Computed values

At the PBEsol+D3 level, a neutral S vacancy (site 2 of 2) in Zn3SSeTe (space group Pm) (24-atom cell) shows a theoretical widest gap in the density of states around E_F of 0.834 eV and a theoretical energy gap between occupied and unoccupied states of 0.834 eV. According to LDA, neutral V_Zn (site 5 of 6) in Zn₆S₄SeTe (space group No. 8) (36-atom cell) has a theoretical widest gap in the density of states around E_F of 1.285 eV and a theoretical energy gap between occupied and unoccupied states of 0.000 eV. At the r2SCAN level, Bi substituting for Ca (site 1 of 3) in SrCa5O6 (space group C2/m) (1 in 15) shows a theoretical widest gap in the density of states around E_F of 2.487 eV and a theoretical energy gap between occupied and unoccupied states of 0.949 eV. At the HSE06 level, neutral B_Al in AlBN₂ (space group No. 160) (52-atom cell) shows a theoretical widest gap in the density of states around E_F of 4.513 eV and a theoretical energy gap between occupied and unoccupied states of 4.513 eV. According to rVV10, neutral Te_Se (site 1 of 3) in ordered WSe₁.₅Te₀.₅ (space group No. 187) (36-atom cell) has a theoretical widest gap in the density of states around E_F of 0.648 eV and a theoretical energy gap between occupied and unoccupied states of 0.648 eV. At the r2SCAN level, neutral Oᵢ in KMgAuSe₂ (space group No. 13) (30-atom cell) shows a theoretical widest gap in the density of states around E_F of 2.345 eV and a theoretical energy gap between occupied and unoccupied states of 2.345 eV. At the HISS level, K_Cs (18-fold site) in Cs₆Fe₂O₅ (space group No. 8) (1 in 12) shows a theoretical widest gap in the density of states around E_F of 3.338 eV, a theoretical energy gap between occupied and unoccupied states of 3.338 eV, a total spin magnetic moment of the cell of 0.000 μB and a largest local magnetic moment (spin contribution) of 3.401 μB. According to HSE06+D3(BJ), SiSe₂ (space group No. 14) has a theoretical widest gap in the density of states around E_F of 3.231 eV and a theoretical energy gap between occupied and unoccupied states of 3.231 eV. Measurements on SiSe2 (phase not stated) find a band gap of 2.4 eV. According to r2SCAN+D3(BJ)-ATM, InAl2P3 (space group R3) has a theoretical widest gap in the density of states around E_F of 2.070 eV and a theoretical energy gap between occupied and unoccupied states of 2.070 eV. According to HSE06+D3(BJ), BiSbOS₂ (space group No. 67) has a theoretical widest gap in the density of states around E_F of 0.402 eV and a theoretical energy gap between occupied and unoccupied states of 0.402 eV. According to PBEsol+D3(BJ), Ba₂In₂O₅ (space group No. 25) has a theoretical widest gap in the density of states around E_F of 0.557 eV and a theoretical energy gap between occupied and unoccupied states of 0.557 eV. As measured, Ba2In2O5 (Ima2) has an optical gap of 2.94 eV (at an unstated temperature, by diffuse reflectance spectroscopy, on a polycrystal). At the HSE06 level, CuHg₂InSe₄ (space group No. 8) shows a theoretical widest gap in the density of states around E_F of 0.230 eV and a theoretical energy gap between occupied and unoccupied states of 0.230 eV. At the HSE06 level, Te_Zn in kesterite-type Cu₂ZnSnS₄ (1 in 4) shows a theoretical widest gap in the density of states around E_F of 1.034 eV and a theoretical energy gap between occupied and unoccupied states of 1.034 eV. According to M06, La₃SiN₃O₂ (space group No. 42) has a theoretical widest gap in the density of states around E_F of 3.309 eV and a theoretical energy gap between occupied and unoccupied states of 3.309 eV. At the HSE06 level, Bi_Te in Ag₂ZnGeTe₄ (space group No. 82) (1 in 16) shows a theoretical widest gap in the density of states around E_F of 0.435 eV and a theoretical energy gap between occupied and unoccupied states of 0.000 eV. According to r2SCAN+D3(BJ), a freestanding sheet of ScSe₂ has a theoretical widest gap in the density of states around E_F of 1.972 eV and a theoretical energy gap between occupied and unoccupied states of 1.972 eV. According to TASK, skippenite (Bi2Se2Te) (space group R-3m) has a theoretical widest gap in the density of states around E_F of 1.527 eV and a theoretical energy gap between occupied and unoccupied states of 1.527 eV. When Bi2Se2Te (alloy, R-3m) is measured, the band gap is 0.25 eV (ARPES at 10-80 K). According to HSE06, In_V in tetragonal scheelite BiVO₄ (space group No. 88) (1 in 4) has a theoretical widest gap in the density of states around E_F of 2.079 eV and a theoretical energy gap between occupied and unoccupied states of 2.079 eV. At the HSE06 level, neutral Hᵢ in ordered Mg₀.₄Cd₀.₆S₀.₆Te₀.₄ (space group No. 8) (30-atom cell) shows a theoretical widest gap in the density of states around E_F of 1.202 eV and a theoretical energy gap between occupied and unoccupied states of 0.000 eV. At the PBE0 level, neutral V_S (site 2 of 6) in TiSnS₃Se (space group No. 156) (36-atom cell) shows a theoretical widest gap in the density of states around E_F of 1.208 eV and a theoretical energy gap between occupied and unoccupied states of 1.208 eV. At the HSE06 level, Ta_Sb in Sb₂Se₂Te (space group No. 166) (1 in 14) shows a theoretical widest gap in the density of states around E_F of 0.974 eV and a theoretical energy gap between occupied and unoccupied states of 0.000 eV. At the HSE06 level, a vanadium dopant on a Cr site in CrO₂F₂ (space group No. 14) (1 in 8) (remark: doubtful: this method may have relaxed the cell to another structure than the given one) shows a theoretical widest gap in the density of states around E_F of 3.201 eV and a theoretical energy gap between occupied and unoccupied states of 3.201 eV. According to DD-RSH-CAM, Mg2Nb2O7 (space group P-1) has a theoretical widest gap in the density of states around E_F of 6.803 eV and a theoretical energy gap between occupied and unoccupied states of 6.803 eV. At the HSE06@PBE level, Ga3AlAs4 (space group P3m1) shows a theoretical widest gap in the density of states around E_F of 1.385 eV and a theoretical energy gap between occupied and unoccupied states of 1.385 eV. Experiment gives Ga0.75Al0.25As (alloy, F-43m) a band gap of 1.81 eV (film, 300 K, direct, reflectivity). At the evGW0@PBEsol level, S_Se (next to 1 Bi and 2 Sb) in Bi₃Sb₃Se₂Te₇ (space group No. 8) (1 in 6) shows a theoretical widest gap in the density of states around E_F of 0.701 eV and a theoretical energy gap between occupied and unoccupied states of 0.701 eV. According to HSE06, Rb₄Au₂SbBi (space group No. 38) has a theoretical widest gap in the density of states around E_F of 1.599 eV and a theoretical energy gap between occupied and unoccupied states of 1.599 eV. According to HSE06, neutral V_Cd (site 4 of 4) in Cd₆Se₅Te (space group No. 25) (24-atom cell) (remark: doubtful: the moment doesn't fit the electron count, so bands are partly filled on this k-mesh) has a theoretical widest gap in the density of states around E_F of 1.070 eV, a theoretical energy gap between occupied and unoccupied states of 0.000 eV, a total spin magnetic moment of the cell of 1.5 μB and a largest local magnetic moment (spin contribution) of 0.271 μB. At the HSE06 level, neutral V_Ni in HfZr₂Ni₄Bi₄ (space group No. 42) (33-atom cell) shows a theoretical widest gap in the density of states around E_F of 0.383 eV and a theoretical energy gap between occupied and unoccupied states of 0.383 eV. At the M08-SO level, a neutral As vacancy in Ga3P2As (space group P63mc) (36-atom cell) (remark: doubtful) shows a theoretical widest gap in the density of states around E_F of 0.588 eV and a total spin magnetic moment of the cell of 1 μB. According to HSE06, half-Heusler HfRhAs (space group F-43m) has a theoretical widest gap in the density of states around E_F of 1.070 eV and a theoretical energy gap between occupied and unoccupied states of 1.070 eV. At the HSE06 level, neutral V_W in a sheet of ordered W₀.₅Mo₀.₅Se₀.₅Te₁.₅ (36-atom cell) shows a theoretical widest gap in the density of states around E_F of 0.332 eV. According to HSEsol, P_S in LiAgAl₂S₄ (space group No. 82) (1 in 16) has a theoretical widest gap in the density of states around E_F of 2.044 eV, a theoretical energy gap between occupied and unoccupied states of 1.279 eV, a total spin magnetic moment of the cell of 1 μB and a largest local magnetic moment (spin contribution) of 0.383 μB.